Calculated properties

SevenNet-0 (machine-learned potential) run on Cd2Sn3O8 in C2/m, at 4.5 GPa finished: volume = 13.6 Å³/atom
r2SCAN+rVV10 run on Sc₄HfCd in P4/mmm finished: volume = 23.2 Å³/atom
DFT-PBEsol run on GaAl₂N₃ in I4̄m2, (001) plane strained biaxially by -2% finished: volume = 10.6 Å³/atom
SG4 run on ScPdNi₄ in F4̄3m, uniaxial strain ∥ [110]: +1.5% finished: volume = 12.5 Å³/atom
HISS run on LaSc₂NC₂ in P3̄m1 finished: volume = 14.5 Å³/atom
rev-vdW-DF2 run on AsSeI in P2₁/m finished: volume = 31.2 Å³/atom; vs measured: AsSeI (P21/c): volume = 30.09 Å³/atom (diffraction)
EAM (force field) run on body-centered cubic Mo finished: volume = 15.6 Å³/atom; vs measured: volume = 15.58 Å³/atom (diffraction)
DFT-PBEsol run on SnHg₂Zn₂Te₅ in R3m finished: volume = 33.3 Å³/atom
PET-MAD-S 1.6 (machine-learned potential) run on ordered NaCl₀.₅Br₀.₅ in P4/mmm finished: volume = 24.2 Å³/atom
DFT-PBEsol run on PdNiGe in P4/nmm, (110) plane strained biaxially by +0.75% finished: volume = 13.4 Å³/atom
MACE-MPA-0 (machine-learned potential) run on Sc₂S₃ in Pbcn finished: volume = 20.5 Å³/atom
EAM (force field) run on MoW2Co in Ama2 finished: volume = 15.5 Å³/atom